MACE-MPA-0 (machine-learned potential) predicts that monoclinic Ga2O3 (gallium oxide) (space group C2/m) (remark: doubtful) has a volume per atom of 11.4 Å³/atom.

DFT (r2SCAN) gives ZrGaMg2 (space group I4/mmm) a volume per atom of 20.4 Å³/atom.

SOGGA gives orthorhombic Cs2MgGe (space group Cmcm) a volume per atom of 40.1 Å³/atom.

DFT (PBEsol) predicts that tetragonal Ru2Cu7Al3 (space group I-4m2) (+1% biaxial strain in the (001) plane) has a volume per atom of 12.4 Å³/atom.

DFT (PBEsol) predicts that rhombohedral Sc2NiAl3 (space group R-3m) has a volume per atom of 16.4 Å³/atom.

When unstrained MgTe (P63mc) is measured, the volume is 33.00 Å³/atom (diffraction). PET-OMat-S (machine-learned potential) gives tetragonal MgTe (magnesium telluride) (space group P4_2/mnm) (+0.5% uniaxial strain along [100]) a volume per atom of 36.1 Å³/atom.

PBEsol0 gives trigonal RbCaSbCl6 (space group P312) a volume per atom of 33.2 Å³/atom.

r²SCAN+rVV10 predicts that orthorhombic Ba2VO3H (space group Immm) has a volume per atom of 14.7 Å³/atom.

SOGGA11 gives hexagonal TaAg3Al2 (space group P6_3/mmc) a volume per atom of 17.7 Å³/atom.

Experiment gives unstrained SrCuSeF (P4/nmm) a volume of 18.25 Å³/atom (diffraction). PBEsol+D3(BJ) gives SrCuSeF (space group P4/nmm) (+1.5% biaxial strain in the (001) plane) a volume per atom of 17.1 Å³/atom.

mBEEF gives orthorhombic La2Pt (space group Pnma) a volume per atom of 28.1 Å³/atom.

PET-OMat-S (machine-learned potential) gives AgIn5 (space group Cmmm) (remark: doubtful: it relaxed to a cell whose proportions differ from the given one's by over 8%) a volume per atom of 25.5 Å³/atom.

Experiment gives Ca2Co2O5 (Pbcm) a volume of 11.94 Å³/atom (100 K, diffraction). MACE-MPA-0 (machine-learned potential) gives tetragonal Ca2Co2O5 (space group P4/mmm) (remark: not the ground state) a volume per atom of 11.9 Å³/atom.

hybrid DFT (HSE06) gives monoclinic Ga3Al3Sb2PAs3 (space group Cm) (-3% uniaxial strain along [100]) a volume per atom of 23.9 Å³/atom.

MACE-MPA-0 (machine-learned potential) gives monoclinic CoCuInSb (space group P2/m) (+1.6% uniaxial strain along [010]) a volume per atom of 18.2 Å³/atom.

DFT (r2SCAN) gives Ti2Au3 (space group Cmcm) a volume per atom of 16.9 Å³/atom.

rev-vdW-DF2 predicts that W2ReS4Se2 (space group Cm) (at 4 GPa) has a volume per atom of 17.4 Å³/atom.

DFT (PBEsol) predicts that tetragonal AlMo8 (space group I4/mmm) has a volume per atom of 15.2 Å³/atom.

rVV10 gives monoclinic ordered Hf0.25Zr0.75Se3 (space group Cm) (+1.5% uniaxial strain along [010]) a volume per atom of 24.9 Å³/atom.

Experiment gives unstrained Ge (Fd-3m) a volume of 22.63 Å³/atom (diffraction). rSCAN gives hexagonal-diamond germanium (space group P6_3/mmc) (+4.5% biaxial strain in the (11-20) plane) a volume per atom of 24.6 Å³/atom.

r²SCAN+D3(BJ) predicts that monoclinic aluminum niobate (+0.75% uniaxial strain along [010]) has a volume per atom of 11.7 Å³/atom.

HSE06+D3(BJ) predicts that orthorhombic C2H2N2S (space group Pnma) (at 2 GPa) has a volume per atom of 12.3 Å³/atom.

DFT (r2SCAN) gives BaPdSiGe2 (space group I4mm) (+2.25% biaxial strain in the (001) plane) a volume per atom of 21.6 Å³/atom.

PET-OMat-S+D3(BJ) (machine-learned potential) gives rhombohedral K2BaSnI6 (space group R3) (at 4 GPa) a volume per atom of 36.9 Å³/atom.